Simulation summary

Cs2TiF6 [P-3m1] was studied in PET-OMat-S+D3(BJ) (machine-learned potential), where its volume equals 19 Å³/atom. Measurements on Cs2TiF6 (P-3m1) find a volume of 18.59 Å³/atom (295 K, diffraction).
Within PBE+U, AuCrF4 [P2_1/m] is found to have a volume of 16 Å³/atom.
Within SevenNet-0 (machine-learned potential), Si3Ge2Sn [P3m1] (-2.4% biaxial strain in the (10-10) plane) is found to have a volume of 23 Å³/atom.
Within PET-OMat-S (machine-learned potential), Sn2GeC [P-4m2] (+2% biaxial strain in the (001) plane) is found to have a volume of 23 Å³/atom.
ZnHgTe2 [P-4m2] was studied in GGA-PBEsol, where its volume equals 31 Å³/atom.
CoPtCu2 [P2/m] was studied in MACE-MPA-0 (machine-learned potential), where its volume equals 13 Å³/atom.
FeVN2Cl2 [P-6m2] was studied in rev-vdW-DF2, where its volume equals 15 Å³/atom.
GaAl2PAs2 [P3m1] was studied in r2SCAN+rVV10, where its volume equals 22 Å³/atom.
TiSiO4 [P-6m2] (+0.5% uniaxial strain along [11-20]) was studied in DFT-LDA, where its volume equals 20 Å³/atom.
PdAu4Cu3Sn4 [C2/m] (-2.4% uniaxial strain along [001]) was studied in r²SCAN, where its volume equals 18 Å³/atom.
Within PET-OMAD-S+D3(BJ) (machine-learned potential), hexagonal K3Bi [P6_3/mmc] is found to have a volume of 40 Å³/atom. Experiment gives it a volume of 45.17 Å³/atom (diffraction).
Nb4V2C3N3 [P3m1] was studied in PET-OMat-S (machine-learned potential), where its volume equals 11 Å³/atom.